Calculated properties

Task: estimate the PBE result for WMo3Te8 (Pmm2) (+1% uniaxial strain along [100], other dimensions held).
Answer: theoretical smallest direct gap 0.964 eV

Task: estimate the PBEsol result for ordered Mg$_{0.75}$Zn$_{0.25}$O (P4/mmm, No. 123) (-3% uniaxial strain along [001]).
Answer: theoretical smallest direct gap 3.705 eV

Q: What does PBE+D4 give for ordered Ga$_{0.5}$Al$_{0.5}$N (P3m1, No. 156) (+3.6% biaxial strain in the (0001) plane, other dimensions held)?
A: The theoretical smallest direct gap is 1.940 eV.

Q: What does HSE06@PBE give for Na2MgZnAs2 (P-4m2) (-2% biaxial strain in the (001) plane)?
A: The theoretical smallest direct gap is 1.355 eV.

Task: estimate the HSE06 result for beta-Sn3N4 (P63/m).
Answer: theoretical smallest direct gap 1.373 eV
When Sn3N4 (γ, spinel, Fd-3m) is measured, the band gap is 1.6 eV (direct, approximate).

Task: estimate the HSE06 result for SnSi4Ge5 (I-4m2).
Answer: theoretical smallest direct gap 0.834 eV

Task: estimate the HSE06 result for ZrSiC2 (P3m1).
Answer: theoretical smallest direct gap 0.870 eV

Q: What does HSE06@PBE give for β-B$_{2}$HfO$_{5}$ (+6.75% shear strain between [001] and [010])?
A: The theoretical smallest direct gap is 6.465 eV.

Q: What does LDA give for LiBr (I4/mmm) (on the lattice of LiCl)?
A: The theoretical smallest direct gap is 4.870 eV.
Measurements on unstrained LiBr (Fm-3m) find a band gap of 7.9 eV.

Task: estimate the HSE06 result for Al$_{2}$In$_{2}$P$_{3}$As (R3m, No. 160) (on the lattice of In2Ga2P3As).
Answer: theoretical smallest direct gap 1.675 eV

Task: estimate the PBE result for CdZnIn4O8 (F-43m).
Answer: theoretical smallest direct gap 1.212 eV

Q: What does r2SCAN give for an ultrathin sheet of GaIn$_{3}$Se$_{3}$S?
A: The theoretical smallest direct gap is 2.384 eV.

Task: estimate the PBE+D3 result for ordered AlSe$_{0.625}$S$_{0.375}$ (Pm, No. 6).
Answer: theoretical smallest direct gap 1.185 eV

Q: What does GW (G₀W₀@LDA) give for HfPtS4 (P2/m) (+2.4% biaxial strain in the (100) plane, other dimensions held) (remark: doubtful: the step to a band edge, which was taken from another method's bands, may not hold here)?
A: The theoretical smallest direct gap is 1.581 eV.

Task: estimate the HSE06 result for ScNbO$_{4}$ (scandium niobate) (Cmmm, No. 65).
Answer: theoretical smallest direct gap 3.575 eV
In the lab, ScNbO4 (monoclinic wolframite-type, P2/c) shows a band gap of 4.8 eV (powder, UV-vis diffuse reflectance).

Q: What does WC give for cubic perovskite PbSnO3 (Pm-3m)?
A: The theoretical smallest direct gap is 1.670 eV.
Measurements on PbSnO3 (Fd-3m) find a band gap of 2.8 eV (powder, UV-vis diffuse reflectance).